Simulation summary

With HISS+SOC, we obtain for trigonal AlW5N6 (space group P3m1) an atomic volume of 11 Å3/atom.
With DFT (PBEsol), we obtain for Mg3PN3 (space group P63/mmc) (at 4.5 GPa) an atomic volume of 13 Å3/atom.
Calculations on WRu5Al4 (space group P4/mmm) with DFT (PBEsol) yield an atomic volume of 14 Å3/atom.
Calculations on trigonal Ag2SrSeTe (space group P3m1) with r2SCAN meta-GGA yield an atomic volume of 27 Å3/atom.
With r2SCAN meta-GGA, we obtain for rhombohedral HfPbS3 (space group R3c) (-2.4% biaxial strain in the (0001) plane) an atomic volume of 23 Å3/atom. In experiments on unstrained HfPbS3 (Pnma), the volume is 23.40 Å³/atom (diffraction).
Calculations on monoclinic Pb4H8N2S2 (space group C2/c) with r2SCAN+rVV10 yield an atomic volume of 16 Å3/atom.
With r2SCAN meta-GGA, we obtain for tetragonal GaAuLaCa (space group P42/mmc) an atomic volume of 26 Å3/atom.
Calculations on rock-salt CaO (space group Fm-3m) with DFT (PBEsol) yield an atomic volume of 14 Å3/atom. Experiment gives it a volume of 13.92 Å³/atom (300 K, diffraction).